1. cuprostibite (dicopper antimonide), (001) surface, slab thickness = 6.2 Å: WC (remark: doubtful: it includes the strain energy of another functional's geometry) surface energy γ 0.60 J m⁻²
2. RuNi(100) slab [C2/m, monoclinic], slab thickness = 4.2 Å: PBEsol DOS near EF (about ±0.2 eV) 1.736 states/eV per atom
3. W4Ag(010) slab [Fmmm, orthorhombic], slab thickness = 8.9 Å: PBE calculated Eg 0.00 eV
4. strontianite (strontium carbonate) [Pnma, orthorhombic], (001) surface, slab thickness = 17.0 Å: PBE surface energy γ 0.56 J m⁻²
5. zirconium orthosilicate(100) slab [I-4m2, tetragonal], slab thickness = 5.6 Å: r2SCAN (remark: doubtful: it includes the strain energy of another functional's geometry) surface energy γ 0.76 J m⁻²
6. cobalt monoboride(001) slab [Pnma, orthorhombic], slab thickness = 3.9 Å: RPBE work function Φ 4.86 eV
7. BiSb [P21/m], (010) surface, 6.7 Å film: PBE average nearest-neighbor distance 2.885 angstrom, distance between the top and bottom atomic planes of the slab 4.418 angstrom, closest atom–atom distance 2.789 angstrom
8. β-trisilicon tetranitride(0001) slab [P6_3/m, hexagonal], slab thickness = 5.8 Å: PET-OMat-S+D3(BJ) (machine-learned potential) surface energy γ 3.00 J m⁻²; vs experiment: Si3N4 (phase not stated): mean surface energy = 1.8 J/m² (powder, clean, not oxidised)
9. ZrTi3Si4 [Pm, monoclinic], Sc_Zr, 1 in every 4, with -2.4% equibiaxial strain parallel to (100) in the ordered crystal's frame: r²SCAN+D3(BJ) DOS near EF (about ±0.4 eV) 0.362 states/eV per atom
10. MgZnAl4S8 [F-43m]: PBEsol mean clamped-ion dielectric constant 6.109, isotropically averaged refractive index n(λ → ∞) 2.472, ne − no 0.000
11. indium(II) telluride(101) slab [I4/mcm, tetragonal], slab thickness = 5.4 Å: PBE (remark: doubtful: it includes the strain energy of another functional's geometry) surface energy γ 0.14 J m⁻²
12. hexagonal graphite (carbon), sheet, layer number N = 1: HSE06 (remark: doubtful) work function Φ 4.30 eV; vs experiment: C (monolayer graphene, P63/mmc): work function = 4.62 eV (monolayer, photoemission low kinetic energy cutoff)
13. Ba2ZrSnO6 [P4/mmm, tetragonal]: MACE-MPA-0 (machine-learned potential) volume per atom 15.0 Å³ per atom
14. W3MoSi8 [P2/m], neutral Si vacancy (site 1 of 4), 24-atom cell, from the pure elements: PET-OMat-S (machine-learned potential) formation energy 2.33 eV
15. ThGeTe [I4/mmm, tetragonal]: SevenNet-l3i5 (machine-learned potential) bulk modulus 64 GPa
16. Li2NbBiO6 [R-3], P substituting for O, 16.7% P: r2SCAN total magnetic moment per cell 1 Bohr magnetons, largest on-site spin moment 0.346 Bohr magnetons